Simulation summary

| compound | symmetry | case | expt. | functional | remark | result |
|---|---|---|---|---|---|---|
| CoGe | Pnma | - | - | r²SCAN+rVV10 | - | formation energy -0.08 eV/atom |
| AgCuIn₂Se₄ | I4̄2m | - | AgCuIn2Se4 (alloy, I-42d): band gap 1.09 eV (film, 300 K, optical transmission) | HSEsol | - | calculated smallest direct gap 0.503 eV; hole mass (harmonic mean over directions) 0.171 m_e |
| In₃Mg₃PdRh₂ | P6̄2m | neutral In vacancy (V_In), 27-atom cell, from the pure elements | - | SCAN+rVV10 | doubtful: it includes the strain energy of another functional's geometry | formation energy 2.13 eV |
| V4HfTiO10 | Amm2 | neutral O vacancy (next to 1 Hf and 2 V), 48-atom cell | - | r²SCAN+D3(BJ) | - | calculated gap between filled and empty levels 0.191 eV |
| CoCu₂Ni(112̄0) | R3̄m | 7.4 Å film | - | TM | - | magnetic moment 0.52 μB/atom |
| AgRh₂Se₄ | I4₁/amd | neutral interstitial Rh (Rhᵢ), 28-atom cell | - | HSE12 | - | density of states within about 0.4 eV of the Fermi level 0.221 states/eV per atom |
| MgO | Cm | - | MgO (periclase, Fm-3m): density 3.6 g/cm³ (specific gravity) | DFT-PBEsol | - | lattice constant a 5.635 Å; lattice constant b 3.253 Å; lattice constant c 10.57 Å; density 2.807 g/cm³; mean distance to the nearest neighbour 1.977 Å; mean distance from Mg to its 4 nearest neighbours 1.979 Å |
| HfPdIn | P-62m | - | - | DFT-PBEsol | without LO-TO splitting | highest zone-center phonon 206 cm-1 |
| GePtSi₂Zr₂ | Pmn2₁ | - | - | DFT-PBEsol | without LO-TO splitting | highest zone-center phonon 363 cm-1 |
| BCuSc(100) | Cmcm | 6.8 Å film | - | DFT-r2SCAN | - | density of states within about 0.2 eV of the Fermi level 0.635 states/eV per atom |
| Ca6Sn2NF | Fm-3m | - | - | DFT-PBEsol | doubtful: the gap is so narrow that the bands may be crossed or inverted | calculated band gap 0.09 eV |
| CoSi₄ | P3₁21 | neutral Si vacancy (V_Si) (site 3 of 3), 30-atom cell | - | DFT-r2SCAN | - | mean outward shift of the defect site's first shell of neighbours -0.025 Å; largest shift of a host atom 0.262 Å |